Q: What does PBE+D3(BJ) give for AlAs<sub>6</sub>B<sub>5</sub> [Amm2]?
A: The V/N is 18.6 Å³/atom.

Q: What does DFT-PBEsol give for ordered Ta<sub>0.5</sub>Nb<sub>0.5</sub>P [P-6m2] ((0001) plane strained biaxially by +1.5%)?
A: The mean carrier speed at the Fermi energy is 3.677 10⁵ m/s, the E<sub>strained</sub> − E<sub>unstrained</sub> is 6.078 meV per atom and the average in-plane stress (tensile positive) is 4.304 GPa.

Task: estimate the DFT-PBE result for Ni<sub>3</sub>PtSi<sub>4</sub> [Pm] ((010) plane strained biaxially by +2.4%).
Answer: longest Ni–X distance (X = first-shell neighbor) 2.822 Å and (010) out-of-plane strain -3.016 %

Q: What does DFT (LDA) give for a sheet of Bi<sub>2</sub>Te<sub>3</sub> (bismuth telluride)?
A: The VBM depth below vacuum is 5.55 eV.

Q: What does MACE-MPA-0 (machine-learned potential) give for AsGa<sub>6</sub>P<sub>4</sub>Sb [Pm] ((001) plane strained biaxially by -3.6%)?
A: The E<sub>strained</sub> − E<sub>unstrained</sub> is 28.47 meV per atom and the average in-plane stress (tensile positive) is -5.823 GPa.

Task: estimate the HSE06@PBE result for ordered Mg<sub>0.25</sub>Cd<sub>0.5</sub>Zn<sub>0.25</sub>Se [Pm].
Answer: computed minimum direct band gap 1.812 eV

Task: estimate the WC result for ordered Ga<sub>0.5</sub>Al<sub>0.5</sub>N [P4/mmm] ((001) plane strained biaxially by +0.8%).
Answer: V/N 9.0 Å³/atom

Q: What does DFT-r2SCAN give for a sheet of MoS<sub>6</sub>W<sub>2</sub> (+4.8% uniaxial strain along the shortest lattice vector)?
A: The average electron effective mass is 0.35 mₑ.

When unstrained K2SeBr6 (Fm-3m) is measured, the volume is 30.91 Å³/atom (diffraction).
Task: estimate the PET-OMat-S (machine-learned potential) result for K2SeBr6 [Fm-3m] (-0.5% uniaxial strain along [110]).
Answer: V/N 34.1 Å³/atom

Task: estimate the PBE+D3(BJ) result for PtS<sub>5</sub>SeSn<sub>2</sub> [P3m1] (-0.5% uniaxial strain parallel to [0001]).
Answer: a 3.662 Å, cell parameter along the c axis 16.34 Å, D<sub>calc</sub> 5.878 g/cc, mean nearest-neighbour (NN) spacing 2.536 Å, minimum distance from Sn to its nearest neighbors 2.577 Å and longest Sn–X distance (X = first-shell neighbor) 2.675 Å

Task: estimate the PET-OMat-S (machine-learned potential) result for ordered Si<sub>0.5</sub>Ge<sub>0.5</sub> [R-3m].
Answer: lowest ω<sub>opt</sub>(Γ) (< 0 if imaginary) 76.19 cm⁻¹

Q: What does SevenNet-0 (machine-learned potential) give for Ru6Ir [P-3m1]?
A: The B<sub>0</sub> is 294 GPa.

Q: What does DFT (LDA) give for Al2NP [P-6m2]?
A: The computed minimum direct band gap is 0.609 eV.

Task: estimate the DFT (LDA) result for ordered W<sub>0.5</sub>Mo<sub>0.5</sub>PI [Pmc2<sub>1</sub>] (+2% uniaxial strain parallel to [001]).
Answer: electronic density of states near the Fermi level (within about 0.4 eV) 0.607 states/eV per atom

Experiment gives BiTeBr (P3m1) a smallest direct gap of 0.5 eV (295 K, absorption edge).
Q: What does LDA (VWN) give for BiTeBr [Pnma]?
A: The computed minimum direct band gap is 1.143 eV.

Experimentally, unstrained FeF2 (rutile, P42/mnm) has an ordered moment of 4.05 μB (powder, for Fe, neutron diffraction).
Q: What does DFT-PBE give for rutile iron(II) fluoride [P4<sub>2</sub>/mnm] (lattice parameters set to MnF<sub>2</sub> values)?
A: The maximum site-projected spin moment is 3.616 μB.